1. VMoSTe₃ in P3m1, trigonal, lattice fixed to that of WMoSTe₃: rVV10 largest on-site spin moment 0.897 Bohr magnetons
2. NiGa2O4 in R3m, +2.25% uniaxial strain along [0001], other dimensions held: GGA-PBE largest on-site spin moment 1.487 Bohr magnetons, E_strained − E_unstrained 5.018 meV per atom, σ_uniaxial (tensile > 0) 6.010 GPa
3. Mo3IrO8 in R-3, -0.8% biaxial strain in the (0001) plane: HSE largest on-site spin moment 1.098 Bohr magnetons
4. Na₂FeP₂O₇ in P4̄2₁m, tetragonal: PBE+U largest on-site spin moment 3.730 Bohr magnetons
5. LiBa2Mn3O6 in Fmmm: r²SCAN largest on-site spin moment 3.230 Bohr magnetons
6. Co-åkermanite (Ca₂CoSi₂O₇), FM state: LDA largest on-site spin moment 2.500 Bohr magnetons; vs experimental value: Ca2CoSi2O7 (P-421m): ordered moment = 3.1 μB (for Co, give or take 0.2, at 2 K, by neutron diffraction, on a single crystal)
7. GdAu in Pm-3m, at 4 GPa: GGA-PBE largest on-site spin moment 6.789 Bohr magnetons
8. Mn2SnS4 in Cmmm, +2.4% biaxial strain in the (001) plane: r²SCAN largest on-site spin moment 4.330 Bohr magnetons
9. LiNi2AlO4 in P4/nmm: r²SCAN largest on-site spin moment 0.000 Bohr magnetons
10. Rb₅Mn₃O₆ in I4̄2d, tetragonal: PBE+U largest on-site spin moment 4.440 Bohr magnetons
11. Gd₅Re₂C₇ in Cmmm, orthorhombic: PBE+U largest on-site spin moment 6.900 Bohr magnetons
12. Mn₂SeTe in C222, orthorhombic, +2% uniaxial deformation along [001]: GGA-PBE largest on-site spin moment 3.906 Bohr magnetons
13. NiSb2O4 in P42/mbc: r²SCAN largest on-site spin moment 1.680 Bohr magnetons
14. Na₅CrF₈ in R3̄m, rhombohedral: r²SCAN largest on-site spin moment 2.880 Bohr magnetons
15. Sr3GaVO7 in I4mm: PBE+U largest on-site spin moment 0.000 Bohr magnetons
16. Ba₂PdNiF₉ in P2₁, monoclinic: r²SCAN largest on-site spin moment 1.740 Bohr magnetons